Calculated properties

* Sn2LiAgBr6 (R3): r2SCAN ε(0) 13.2
* Zr2HfMg3N6 (C2/m): r2SCAN average distance d_avg from Zr to the 6 nearest atoms 2.220 Å
* CrVMoWC2 (P4mm): HSEsol (remark: without LO-TO splitting) ω_max(Γ) 671 cm⁻¹
* GaAgSO5 (C2/c): MACE-MPA-0 (machine-learned potential) lowest ω_opt(Γ) (< 0 if imaginary) -33.89 cm⁻¹
* RbPSe3 (Immm): r2SCAN θD from elastic constants 122.3 K
* SbInF6 (R-3): GW (G0W0@r2SCAN) computed Eg^dir 6.003 eV
* Zn4Se2STe (I-42m): r2SCAN+D4 ε(0) 9.6
* TiSnF6 (Fm-3m): PET-MAD-S 1.6 (machine-learned potential) mean atomic volume 19.5 Å^3/atom
* PbHgS2 (Pmc21): PET-OMat-S (machine-learned potential) E_form -0.26 eV per atom
* Sr4Ga2Al (R-3m): r2SCAN theoretical density 3.623 g/cm3, average distance from each atom to its closest neighbor 3.348 Å, a 5.505 Å, cell length c 27.08 Å, mean distance between the Sr site and its first-shell neighbors 3.550 Å
* LiMgP (P63mc): r2SCAN E_form -0.81 eV per atom
* Sn2NbCa3O9 (P-3m1): r2SCAN lowest ω_opt(Γ) (< 0 if imaginary) -198.9 cm⁻¹
* Cu2CdSiSe2Te2 (C2): HISS+SOC electron effective mass 0.15 mₑ
* SnGe6Si (P3m1), 1 GPa: GFN1-xTB (tight binding) mean atomic volume 24.6 Å^3/atom
* PdIrTa6 (I4/mmm): PBEsol computed electronic band gap 0.00 eV
* indium mononitride (InN) (F-43m), under biaxial strain of +2.4% in the (001) plane, other dimensions fixed: r2SCAN average distance from each atom to its closest neighbor 2.202 Å, shortest center-to-vertex distance in the N coordination polyhedron 2.202 Å, longest center-to-vertex distance in the N coordination polyhedron 2.202 Å
* Sn2GeSi (R3m), (0001) plane strained biaxially by -1.5%: GW (G0W0@r2SCAN) (remark: doubtful) computed Eg^dir 0.734 eV
* metallic rhodium (Rh) (Fm-3m): LDA mean atomic volume 13.3 Å^3/atom; vs experiment: volume 13.75 Å³/atom (diffraction)
* CaMn2As2 (P-3m1): r2SCAN (remark: not the ground state) E_form -0.80 eV per atom
* NiPt7 (Fm-3m): PBEsol near-EF spin polarization -25.79 %, G_VRH 86.11 GPa, Young's modulus E in the Hill approximation 234.2 GPa, second-order elastic constant C11 367.0 GPa, second-order elastic constant C12 234.0 GPa, second-order elastic constant C44 102.4 GPa
* In2VF4 (I4/mmm): r2SCAN mean atomic volume 17.2 Å^3/atom
* SnZn2SiSbAs3 (P1): HISS+SOC mean atomic volume 24.5 Å^3/atom
* KRbZrClI3Br2 (P1): PBE0 computed electronic band gap 3.82 eV
* Ga6NPSb4 (Pmm2): PBEsol density of states N(E) averaged over approximately EF ± 0.4 eV 0.114 states/eV per atom, maximum phonon frequency at Γ (simulation cell) 564.1 cm⁻¹